DFT results

With DD-r2SCANH, we obtain for Li2Ba2ZrSe5 (C2/m) a calculated band gap of 1.9 eV.
Calculations on Ca2Ge4As3P (Pm) with rVV10 yield a ΔH_f of -0.5 eV/atom.
With HSE06, we obtain for S3Sc2SeZn (Cm) (at the lattice parameters of ZnGa2SeS3) a calculated band gap of 2.8 eV.
With GGA-PBEsol, we obtain for Br2CaSr (R-3m) (uniaxially strained by -3% along [1-100]) (remark: without LO-TO splitting) a highest phonon wavenumber at q = 0 (without LO–TO splitting) of 165 cm^-1.
In experiments on KNbO3 (P4mm), the volume is 12.98 Å³/atom (diffraction). Calculations on tetragonal potassium niobium oxide with OFR2 yield a V/N of 13 Å^3/atom.
Calculations on Cu3AsS4 (I-42m) with PET-OMAD-S (machine-learned potential) yield a B_0 of 82 GPa.
With TASK, we obtain for Mg2PbS4Sn (P2/m) (remark: doubtful) an effective mass of electrons of 0.35 m_0.
Calculations on Ca2AgInTe4 (I-42m) with HSE06 yield a calculated E_g (direct) of 2.117 eV.